First-principles data

r2SCAN+rVV10 run on ZnSnSeTe (space group P3m1) finished: a-axis lattice constant = 4.116 angstrom, lattice constant c = 15.96 angstrom, volumetric mass density = 5.541 g/cm3, mean distance to the closest neighbouring atom = 2.657 angstrom
r²SCAN run on vacancy-ordered double perovskite cesium hexaiodoplatinate, under biaxial strain of -0.75% in the (111) plane finished: a-axis lattice constant = 11.53 angstrom, volumetric mass density = 5.303 g/cm3, mean distance to the closest neighbouring atom = 3.003 angstrom, shortest Pt–X distance (X in the first shell) = 2.699 angstrom, longest center-to-vertex distance in the Pt coordination polyhedron = 2.699 angstrom, lattice strain Δd/d0 of the (111) planes = 0.400 %; vs experimental value: unstrained Cs2PtI6 (Fm-3m): a = 11.361 Å (diffraction)
GGA-PBEsol run on Zn4RbAs3 (space group P4/mmm), under biaxial strain of +0.5% in the (001) plane finished: a-axis lattice constant = 4.155 angstrom, lattice constant c = 10.17 angstrom, volumetric mass density = 5.405 g/cm3, mean distance to the closest neighbouring atom = 2.649 angstrom, shortest As–X distance (X in the first shell) = 2.492 angstrom, longest center-to-vertex distance in the As coordination polyhedron = 2.627 angstrom; vs experimental value: unstrained Zn4RbAs3 (P4/mmm): a = 4.171, c = 10.355 Å (200 K, diffraction)
HSE06+D3 run on HfZr3Se12 (space group Cm) finished: a-axis lattice constant = 10.79 angstrom, b = 7.474 angstrom, lattice constant c = 10.44 angstrom, volumetric mass density = 6.030 g/cm3, mean distance to the closest neighbouring atom = 2.523 angstrom, β angle of the conventional unit cell = 113.7 degrees